crystal & symmetry & case & functional & remark & result & experiment \\
\hline
Nb3VSn2 & Amm2 & - & r2SCAN meta-GGA & - & mean density of states in a window of roughly ±0.2 eV centred on E_F 0.478 states/eV per atom & - \\
Nb4Ti & R-3m, no. 166 & - & DFT-LDA & - & mean density of states in a window of roughly ±0.2 eV centred on E_F 1.519 states/eV per atom & - \\
Ga2TeSe & P4mm & - & optB88-vdW & - & mean density of states in a window of roughly ±0.2 eV centred on E_F 0.388 states/eV per atom; average Fermi velocity 8.667 10⁵ m/s; arithmetic mean of the Voigt and Reuss shear moduli 16.69 GPa; modulus of elasticity (Hill average) 43.86 GPa; C11 96.01 GPa; C12 30.29 GPa & - \\
Pd2CuGa & P4/mmm & - & DFT (PBEsol) & - & mean density of states in a window of roughly ±0.2 eV centred on E_F 0.181 states/eV per atom; average Fermi velocity 6.134 10⁵ m/s; arithmetic mean of the Voigt and Reuss shear moduli 71.08 GPa; modulus of elasticity (Hill average) 188.5 GPa; C11 261.2 GPa; C12 130.1 GPa & - \\
Ga2PtRhTi2 & P-6m2, no. 187 & - & DFT-LDA & - & mean density of states in a window of roughly ±0.2 eV centred on E_F 0.541 states/eV per atom & - \\
RuPdP & F-43m & - & r²SCAN+SOC & - & mean density of states in a window of roughly ±0.2 eV centred on E_F 0.391 states/eV per atom; average Fermi velocity 7.175 10⁵ m/s & - \\
VCu5 & Cmmm & - & DFT (PBEsol) & not the ground state & mean density of states in a window of roughly ±0.2 eV centred on E_F 0.726 states/eV per atom; electron spin polarization in an energy window around E_F 23.80 %; arithmetic mean of the Voigt and Reuss shear moduli 55.24 GPa; modulus of elasticity (Hill average) 148.7 GPa; largest single-site spin moment (m_max) 1.542 Bohr magnetons; Poisson's ratio from the Hill-averaged bulk and shear moduli 0.346 & - \\
LaRhBiO6 & P312 & - & optB88-vdW & - & mean density of states in a window of roughly ±0.2 eV centred on E_F 0.531 states/eV per atom; electron spin polarization in an energy window around E_F -56.36 %; largest single-site spin moment (m_max) 0.540 Bohr magnetons & - \\
YPtAl & P-62m & - & DFT (PBEsol) & doubtful: the average over energy may be far from the value at the Fermi level itself, and can even change the other way & mean density of states in a window of roughly ±0.2 eV centred on E_F 0.638 states/eV per atom & - \\
CuPdPtHf & I-4m2, no. 119 & - & rMS-RPBEl & - & mean density of states in a window of roughly ±0.2 eV centred on E_F 0.352 states/eV per atom; average Fermi velocity 5.683 10⁵ m/s & - \\
Ni2GaAl & P4/mmm & - & r2SCAN meta-GGA & - & mean density of states in a window of roughly ±0.2 eV centred on E_F 0.418 states/eV per atom; average Fermi velocity 7.095 10⁵ m/s; direction-averaged Drude plasma frequency 7.249 eV; basal-plane Drude plasma energy ħω_p 7.408 eV; unscreened plasma frequency along c 6.920 eV; direction-averaged resistivity scaling figure of merit (ρ_0λ) 7.329 10⁻¹⁶ Ω m² & - \\
Hf3ON & R3m & - & HSE06 hybrid DFT & - & mean density of states in a window of roughly ±0.2 eV centred on E_F 0.281 states/eV per atom & - \\
ZnNiTi4 & P4/mmm, no. 123 & - & DFT (PBEsol) & - & mean density of states in a window of roughly ±0.2 eV centred on E_F 0.822 states/eV per atom; arithmetic mean of the Voigt and Reuss shear moduli 55.17 GPa; modulus of elasticity (Hill average) 145.8 GPa; C11 213.3 GPa; C12 86.38 GPa; C13 120.7 GPa & - \\
RhRu7 & Fmm2, no. 42 & - & DFT (PBEsol) & - & mean density of states in a window of roughly ±0.2 eV centred on E_F 0.803 states/eV per atom & - \\
TaSi2C3 & P3m1, no. 156 & - & HSE06 hybrid DFT & - & mean density of states in a window of roughly ±0.2 eV centred on E_F 0.262 states/eV per atom & - \\
HgCs2I & Cmcm, no. 63 & - & r²SCAN+SOC & doubtful & mean density of states in a window of roughly ±0.2 eV centred on E_F 0.425 states/eV per atom & - \\
Ga2BAlN3Sb & Pm, no. 6 & in the Ga2BAlN3As lattice & DFT (PBEsol) & - & mean density of states in a window of roughly ±0.2 eV centred on E_F 0.071 states/eV per atom & - \\
In3PtIr2Mg3 & P-62m, no. 189 & - & r²SCAN+SOC & - & mean density of states in a window of roughly ±0.2 eV centred on E_F 0.425 states/eV per atom & - \\
Ni2BaSi & R-3m, no. 166 & - & r2SCAN meta-GGA & - & mean density of states in a window of roughly ±0.2 eV centred on E_F 0.687 states/eV per atom; average Fermi velocity 4.292 10⁵ m/s; direction-averaged Drude plasma frequency 5.075 eV; basal-plane Drude plasma energy ħω_p 6.066 eV; unscreened plasma frequency along c 1.921 eV; direction-averaged resistivity scaling figure of merit (ρ_0λ) 11.12 10⁻¹⁶ Ω m² & - \\
GaPt2La & R-3m, no. 166 & - & vdW-DF2 & - & mean density of states in a window of roughly ±0.2 eV centred on E_F 0.540 states/eV per atom; average Fermi velocity 5.605 10⁵ m/s & - \\
iron monosilicide (FeSi) & Pm-3m, no. 221 & at 9 GPa & DFT (PBEsol) & - & mean density of states in a window of roughly ±0.2 eV centred on E_F 0.364 states/eV per atom; average Fermi velocity 1.988 10⁵ m/s; arithmetic mean of the Voigt and Reuss shear moduli 145.2 GPa; modulus of elasticity (Hill average) 375.4 GPa; C11 523.4 GPa; C12 190.2 GPa & FeSi (P213) at ambient pressure: shear modulus = 116.5 GPa (ultrasonic interferometry with synchrotron X-rays), Young's modulus = 312 GPa (polycrystal, 273 K, flexural resonance) \\
TaSnSi2CGe3 & Cm & - & HISS & - & mean density of states in a window of roughly ±0.2 eV centred on E_F 0.237 states/eV per atom & - \\
Zr3SiO & Cmcm, no. 63 & - & OFR2 & - & mean density of states in a window of roughly ±0.2 eV centred on E_F 0.354 states/eV per atom & - \\
FeNb5 & P4/mmm, no. 123 & biaxially strained by -0.8% in the (001) plane & PBEsol+SOC & - & mean density of states in a window of roughly ±0.2 eV centred on E_F 0.992 states/eV per atom; largest single-site spin moment (m_max) 1.115 Bohr magnetons; largest orbital moment magnitude on any atom 0.031 Bohr magnetons & - \\
TaNb4C2N3 & P-6m2, no. 187 & - & r²SCAN+SOC & - & mean density of states in a window of roughly ±0.2 eV centred on E_F 0.419 states/eV per atom & - \\
ScHfZnSn & P4mm & - & r²SCAN+rVV10 & - & mean density of states in a window of roughly ±0.2 eV centred on E_F 0.936 states/eV per atom; average Fermi velocity 2.711 10⁵ m/s & - \\
Co2Mn2YLaAs4 & C222, no. 21 & in the LaYMn2Co2P4 lattice & DFT (PBEsol) & - & mean density of states in a window of roughly ±0.2 eV centred on E_F 0.529 states/eV per atom & - \\
Ni2W & P6/mmm, no. 191 & - & DFT (PBEsol) & - & mean density of states in a window of roughly ±0.2 eV centred on E_F 0.764 states/eV per atom; average Fermi velocity 4.343 10⁵ m/s; arithmetic mean of the Voigt and Reuss shear moduli 111.7 GPa; modulus of elasticity (Hill average) 295.8 GPa; C11 466.4 GPa; C12 223.7 GPa & - \\
Au2SnSb & R-3m & - & MS-PBEl & - & mean density of states in a window of roughly ±0.2 eV centred on E_F 0.452 states/eV per atom; average Fermi velocity 10.39 10⁵ m/s & - \\
Ag4Si & Cmmm, no. 65 & in the Pd4Si lattice & HSE06 hybrid DFT & - & mean density of states in a window of roughly ±0.2 eV centred on E_F 0.263 states/eV per atom & - \\
CuV2 & Fmmm, no. 69 & in the V2Pd lattice & DFT (PBEsol) & - & mean density of states in a window of roughly ±0.2 eV centred on E_F 1.009 states/eV per atom; average Fermi velocity 2.909 10⁵ m/s; direction-averaged Drude plasma frequency 4.796 eV; direction-averaged resistivity scaling figure of merit (ρ_0λ) 8.471 10⁻¹⁶ Ω m² & - \\
AlPdMg5 & P4/mmm, no. 123 & - & PBEsol+SOC & - & mean density of states in a window of roughly ±0.2 eV centred on E_F 0.335 states/eV per atom & - \\